MgHfSi2O7 in C2
functional: SevenNet-0 (machine-learned potential)
isotropic shear modulus μ (Hill approximation): 62.69 GPa
isotropic Young's modulus in the Voigt–Reuss–Hill (VRH) scheme: 163.8 GPa
Voigt-Reuss-Hill Poisson ratio ν_VRH: 0.306
isotropic aggregate V_P: 6.866 km s⁻¹
isotropic aggregate V_S: 3.627 km s⁻¹
Debye temperature from elastic wave velocities: 531.0 K

scheelite-type strontium molybdate in No. 88, at 16 GPa
functional: HSE06+BSE
ground-state direct-exciton binding energy: 1.373 eV
E_opt (first bright exciton): 4.141 eV
index of refraction at 589 nm (excitons included): 2.069
observed: SrMoO4 (I41/a) at ambient pressure: refractive index = 1.91 (at 589 nm)

tetragonal SrZrO3 in I4/mcm, at 6 GPa
functional: GLLB-SC
m_e*: 0.76 m_e

Ca1 Co1 Ir1 Si2 in No. 5
functional: MACE-MPA-0 (machine-learned potential)
bulk modulus: 116 GPa

Nb3 S2 Se4 Te2 W1 in No. 6
functional: rev-vdW-DF2
electronic density of states near the Fermi level (within about 0.4 eV): 0.665 states/eV per atom

MgPbS2 in Pmc21
functional: r2SCAN meta-GGA
directionally averaged hole effective mass (harmonic mean): 0.907 m_e

Ca1 Co1 F5 in No. 12
functional: r2SCAN meta-GGA
maximum spin magnetic moment on a single atom: 3.219 Bohr magnetons

Pd1 Ta4 in No. 87
functional: r2SCAN+SOC
electronic density of states near the Fermi level (within about 0.2 eV): 0.846 states/eV per atom

RbAuF6 in R-3
functional: r2SCAN meta-GGA
remark: doubtful
m_e*: 5.07 m_e

Hf2 Mn2 Si4 V1 Zr1 in No. 8, uniaxially strained by +2.4% along [010]
functional: PET-OMAD-S (machine-learned potential)
volume: 15 A^3/atom

HT-TiPtGe, shear strain of +4.5% between the [001] and [100] directions
functional: r2SCAN meta-GGA
calculated electronic band gap: 0.0 eV

Bi2 Pr1 Zn3 in No. 164
functional: MACE-MPA-0 (machine-learned potential)
elastic constant C44: 29.36 GPa
Voigt-Reuss-Hill Poisson ratio ν_VRH: 0.331
isotropic aggregate V_P: 2.953 km s⁻¹
isotropic aggregate V_S: 1.483 km s⁻¹
Debye temperature from elastic wave velocities: 171.0 K

Fe2PtCo3Ir2 in Pmmm, on the lattice of Fe2PtPd3Ir2
functional: GGA-PBEsol
total magnetic moment per atom: 1.5 μ_B/atom

Ca1 Pd2 Sn2 Y1 in No. 164
functional: GGA-PBEsol
elastic constant C33: 56.59 GPa
elastic constant C44: 34.22 GPa
Voigt-Reuss-Hill Poisson ratio ν_VRH: 0.256
isotropic aggregate V_P: 3.898 km s⁻¹
isotropic aggregate V_S: 2.231 km s⁻¹
Debye temperature from elastic wave velocities: 263.7 K

stannite-type Cu2CdSiTe4, biaxial ε_∥ = -1.2%, (110) plane
functional: HSE06 hybrid DFT
volume: 28 A^3/atom

Hf2Cr3Fe in R-3m
functional: MACE-MPA-0 (machine-learned potential)
elastic constant C44: 76.50 GPa
Voigt-Reuss-Hill Poisson ratio ν_VRH: 0.327
isotropic aggregate V_P: 5.077 km s⁻¹
isotropic aggregate V_S: 2.573 km s⁻¹
Debye temperature from elastic wave velocities: 349.5 K

Hf9 Nb1 O3 Ta2 in No. 164, uniaxially strained by -1.5% along [0001]
functional: PET-OMat-S (machine-learned potential)
volume: 17 A^3/atom

Cu2 Ge1 O6 Sn1 in No. 25, biaxial ε_∥ = -0.5%, (001) plane
functional: DFT-LDA
electronic density of states near the Fermi level (within about 0.2 eV): 0.464 states/eV per atom

In4Ga2Se5S in P3m1, at 2 GPa
functional: rev-vdW-DF2
remark: doubtful: the gap is so narrow that the bands may be inverted
directionally averaged hole effective mass (harmonic mean): 0.092 m_e

Hf1 Mg1 O5 Ti1 in No. 36, biaxial ε_∥ = +1.6%, (001) plane
functional: GGA-PBEsol
calculated lowest direct bandgap: 3.238 eV

PN2F5 in Immm
functional: HSE06+D3
remark: doubtful: two programs disagree under rev-vdW-DF2
lattice constant b: 8.040 Å
unit-cell edge length c: 8.337 Å

Ag1 Pd5 in No. 12, biaxial ε_∥ = -2%, (001) plane
functional: r2SCAN meta-GGA
remark: doubtful
strain energy E_s: 11.17 meV/atom

Ag1 Ca1 F1 Te1 in No. 129, uniaxially strained by +1% along [001]
functional: HSE06 hybrid DFT
volume: 21 A^3/atom

La3Mg4Y in P4/mmm, on the lattice of Sr3Mg4Y
functional: r2SCAN meta-GGA
electronic density of states near the Fermi level (within about 0.2 eV): 1.269 states/eV per atom
isotropic shear modulus μ (Hill approximation): 15.28 GPa
isotropic Young's modulus in the Voigt–Reuss–Hill (VRH) scheme: 37.51 GPa
elastic constant C11: 31.32 GPa
elastic constant C12: 20.30 GPa
elastic constant C13: 18.00 GPa

As1 Fe1 Ti1 in No. 189
functional: TM
electronic density of states near the Fermi level (within about 0.2 eV): 0.719 states/eV per atom
spin polarization near E_F: -17.23 %
maximum spin magnetic moment on a single atom: 2.310 Bohr magnetons

Ga3 Se4 Te2 Tl3, sheet
functional: r2SCAN meta-GGA
enthalpy of formation: -0.4 eV/atom

Pb2 S3 Se1 Sn2 in No. 139
functional: rSCAN
remark: doubtful: it includes the strain energy of another functional's geometry
enthalpy of formation: -0.5 eV/atom

double perovskite Ba2CuOsO6
functional: HSE06 hybrid DFT
remark: doubtful: the run may have ended in a false, metastable or unconverged electronic or spin state
total magnetic moment per atom: 0.3 μ_B/atom

Ag1 Ba1 Ga1 Pd1 in No. 160
functional: SevenNet-0 (machine-learned potential)
enthalpy of formation: -0.5 eV/atom

Ca2 O6 Sc1 Ta1 in No. 225
functional: SevenNet-0 (machine-learned potential)
enthalpy of formation: -3.1 eV/atom

nickeline (nickel arsenide), biaxial ε_∥ = +1.5%, (10-10) plane
functional: GGA-PBEsol
volume: 14 A^3/atom
observed: unstrained NiAs (P63/mmc): volume = 14.07 Å³/atom (diffraction)

Cu1 Ga1 O6 Si2 in No. 146, biaxial ε_∥ = -2%, (0001) plane
functional: TASK
calculated lowest direct bandgap: 1.701 eV